* ZrSn2S6 (space group P-31c): r2SCAN+D3(BJ) conduction-band effective mass 0.53 mₑ
* TaGeSe2 (space group P63/mmc): SevenNet-l3i5 (machine-learned potential) (remark: without LO-TO splitting) highest optical phonon frequency at Γ 311 cm^-1
* MgLaYAl (space group P42/mmc): optB88-vdW DOS within ~0.4 eV of EF 0.800 states/eV per atom
* Nb4Ni3Ir5 (space group Pm): DFT (PBEsol) DOS within ~0.4 eV of EF 1.027 states/eV per atom
* argentic fluoride (space group Immm), (010)-plane biaxial strain: +1.5%: vdW-DF-cx V/N 14.1 Å³/atom; vs experiment: unstrained AgF2 (Pbca): volume 13.59 Å³/atom (diffraction)
* RbBaP (space group F-43m): PET-OMAD-S (machine-learned potential) formation enthalpy -0.61 eV atom⁻¹
* NpSO5, nanosheet: r2SCAN meta-GGA highest spin moment of any atom 1.125 μ_B
* Ti2VTe4 (space group P-1), +2.4% equibiaxial strain in (001), other strain components zero: PBEsol+DMFT largest persistent d-electron local moment in the paramagnet 2.618 μ_B, largest equal-time local magnetic moment of any d shell 2.924 μ_B
* MgSn2HgSe4 (space group P2/m): HSE06 hybrid DFT (remark: doubtful: it includes the strain energy of another functional's geometry) formation enthalpy -0.54 eV atom⁻¹
* CoPtCuAl5 (space group P4mm): r2SCAN meta-GGA (remark: doubtful: two programs disagree under PBEsol) index of refraction n for 193 nm light 1.220
* Pt2CuZn (space group I4/mmm): TM calculated Eg 0.00 eV
* LuGaB2O6 (space group R-3), +3% biaxial strain in the (0001) plane: r2SCAN meta-GGA (remark: doubtful: two programs disagree under PBEsol) strain energy per atom 20.41 meV/atom
* Pt8Li (space group I4/mmm): r2SCAN meta-GGA unit-cell edge length a 8.274 Å, c-axis length 3.896 Å, crystal density 19.52 g/cc, mean nearest-neighbour distance 2.699 Å
* SnGe4Se5 (space group C2/m), ε_[100] = +0.5%, uniaxial: r2SCAN meta-GGA unit-cell edge length a 13.46 Å, b 4.021 Å, c-axis length 9.895 Å, crystal density 5.737 g/cc, mean nearest-neighbour distance 2.762 Å, minimum distance from Se to its nearest neighbors 2.709 Å
* HfWCSi (space group R3m): DFT-LDA mean Fermi speed 3.541 10⁵ m/s
* InGaSe2 (space group Fd-3m): PET-OMat-S (machine-learned potential) compression modulus 39 GPa
* Ca6IrO (space group P-31m): HSE06 hybrid DFT (remark: doubtful: the average over energy may be far from the value at the Fermi level itself, and can even change the other way) DOS within ~0.2 eV of EF 0.555 states/eV per atom
* Ga4Al2AsSb5 (space group C2), (001)-plane biaxial strain: +0.5%: DFT (PBEsol) V/N 27.9 Å³/atom
* NbGa12 (space group Im-3): BEEF-vdW formation enthalpy -0.05 eV atom⁻¹
* LuFeGa5 (space group P4/mmm): PET-OMat-S (machine-learned potential) VRH shear modulus G 53.97 GPa, polycrystalline Young's modulus (Hill) 134.1 GPa, c11 157.6 GPa, c12 40.71 GPa, c13 54.54 GPa, c33 166.2 GPa
* α-carbon monoxide, under 2 GPa pressure: vdW-DF2 V/N 16.8 Å³/atom
* C2N2O6S2 (space group C2/c), under 3 GPa pressure: r2SCAN+D3(BJ) conduction-band effective mass 3.06 mₑ
* Ag8Cd (space group I4/mmm): OFR2 (remark: doubtful: it includes the strain energy of another functional's geometry) formation enthalpy -0.02 eV atom⁻¹
* Rh7Ni2 (space group P-31m): v2-sregTM calculated Eg 0.00 eV